| formula | symmetry | system | functional | remark | result | experimental value |
|---|---|---|---|---|---|---|
| PtS2O8 | C2/m | - | HSE06+D3 | - | cell parameter a 9.437 Å; lattice constant b 7.059 Å; lattice parameter c 4.527 Å; mass density 4.334 g/cm^3; mean NN distance 1.512 Å; lattice angle β of the conventional cell 100.3 deg | - |
| Nb2Ru3 | I4/mmm | - | SCAN+rVV10 | - | volume 15 Å^3/atom | - |
| NaIn2GaBr4 | P2/m | - | r2SCAN | without LO-TO splitting | top zone-centre optical mode 135 cm-1 | - |
| Y4In2O | I4/mmm | - | OFR2 | doubtful: it includes the strain energy of another functional's geometry | formation energy per atom -1.2 eV atom⁻¹ | - |
| Au4In2Sn3BiSb2 | I-42m | - | r2SCAN | without LO-TO splitting | top zone-centre optical mode 140 cm-1 | - |
| CaLuGaSi | Amm2 | - | PET-MAD-S 1.6 (machine-learned potential) | - | Voigt–Reuss–Hill shear modulus 44.37 GPa; E_VRH 107.4 GPa; Poisson's ratio from the Hill-averaged bulk and shear moduli 0.210; longitudinal wave velocity of the polycrystalline aggregate 4.587 km s⁻¹; v_t (polycrystal) 2.779 km s⁻¹; θ_D from elastic constants 323.4 K | - |
| AgCd2AlS4 | I-42m | - | r2SCAN+rVV10+SOC | - | electron effective mass m* 0.20 m_e | - |
| ordered Cs1.5Rb0.5N3Cl | P4 | - | r2SCAN | without LO-TO splitting | top zone-centre optical mode 2107 cm-1 | - |
| LiOsF6 | P312 | - | GAM | - | volume 13 Å^3/atom | - |
| SrCaLi2Sn2 | P-3m1 | - | r2SCAN | without LO-TO splitting | top zone-centre optical mode 344 cm-1 | - |
| Pb3ZnSTe3 | Amm2 | - | PET-OMAD-S (machine-learned potential) | - | Voigt–Reuss–Hill shear modulus 16.64 GPa; E_VRH 42.91 GPa; Poisson's ratio from the Hill-averaged bulk and shear moduli 0.289; longitudinal wave velocity of the polycrystalline aggregate 2.756 km s⁻¹; v_t (polycrystal) 1.501 km s⁻¹; θ_D from elastic constants 158.7 K | - |
| AgMn2GaTe4 | I-42m | in the AgMn2InTe4 lattice | PBEsol | without LO-TO splitting | top zone-centre optical mode 186 cm-1 | - |
| SrYGa | I4/mmm | - | PET-OMAD-S (machine-learned potential) | - | volume 31 Å^3/atom | - |
| V6NbMo | Amm2 | - | HSE06 | - | DOS near E_F (about ±0.2 eV) 1.087 states/eV per atom | - |
| 1T-palladium diselenide | P-3m1 | - | optPBE-vdW | without LO-TO splitting | top zone-centre optical mode 213 cm-1 | PdSe2 (orthorhombic puckered pentagonal layered, Pbca): highest zone-centre phonon 271.5 cm⁻¹ (300 K, Raman) |
| Si3CGe2 | I-4m2 | uniaxial strain ε = -1.2% along [110] | HSE06 | - | ΔE vs. the undeformed cell 1.170 meV atom⁻¹; uniaxial stress σ (positive in tension) -1.814 GPa | - |
| CdGaAsS | R3m | +2% biaxial (0001) strain at constant perpendicular cell length | PET-OMAD-S+D3(BJ) (machine-learned potential) | - | ΔE vs. the undeformed cell 8.311 meV atom⁻¹; average in-plane stress (σ_xx + σ_yy)/2 (tensile > 0) 2.782 GPa | - |
| HfNi2Cu | I4/mmm | - | HSE06 | - | DOS near E_F (about ±0.2 eV) 0.294 states/eV per atom; mean magnitude of the group velocity on the Fermi surface 6.315 10⁵ m/s | - |
| CsKNaSb | P-3m1 | uniaxial strain ε = -3% along [11-20] | PET-OMat-S (machine-learned potential) | - | volume 43 Å^3/atom | - |
| TbRu2B2 | I4/mmm | in the TbFe2B2 lattice | PBEsol | - | total magnetic moment per atom 1.2 μB/atom | - |
| ordered InAs0.4Sb0.6 | Imm2 | - | PBEsol | - | θ_D from elastic constants 209.2 K | - |
| TaCoAl | Imma | - | PBEsol+DMFT | - | maximum long-time d-shell magnetic moment in the paramagnetic phase 0.230 μB; maximum instantaneous local moment of a d shell 1.444 μB; quasiparticle mass enhancement 1.204 | - |
| Cr2Fe3CoGa2C2 | Fmmm | - | PBEsol | - | computed E_gap 0.0 eV | - |
| La3LuSe4F4 | Imm2 | - | PET-MAD-S 1.6 (machine-learned potential) | - | bulk modulus 44 GPa | - |
| NaIrTe2 | P63/mmc | under biaxial strain of +0.75% in the (0001) plane | LDA | - | ΔE vs. the undeformed cell 1.054 meV atom⁻¹; average in-plane stress (σ_xx + σ_yy)/2 (tensile > 0) 0.890 GPa | - |
| CdCN2 (cadmium carbodiimide) | R-3m | shear strain of +3.6% between the [11-20] and [1-100] directions | HSE06 | without LO-TO splitting | top zone-centre optical mode 2058 cm-1 | - |
| GeSiC | Imm2 | uniaxial strain ε = -1.5% along [100] | vdW-DF3-opt2 | - | computed E_gap 0.0 eV | - |
| HfSeH2 | Pmn21 | -1% uniaxial strain along [100] | r2SCAN | without LO-TO splitting | top zone-centre optical mode 1465 cm-1 | - |
| ordered Ga0.25Al0.75As0.5Sb0.5 | P3m1 | - | r2SCAN+rVV10+SOC | - | formation energy per atom -0.3 eV atom⁻¹ | - |
| ordered Cd0.4Zn0.6S0.4Se0.6 | Imm2 | under biaxial strain of +1.5% in the (001) plane | HSE06 | - | computed E_gap 2.0 eV | - |
| PbGeSe2 | P4/nmm | - | PET-MAD-S 1.6 (machine-learned potential) | - | volume 27 Å^3/atom | - |
| ordered In0.2Al0.8As0.8Sb0.2 | I-4m2 | - | PBEsol | doubtful | static dielectric constant ε_0 13 | - |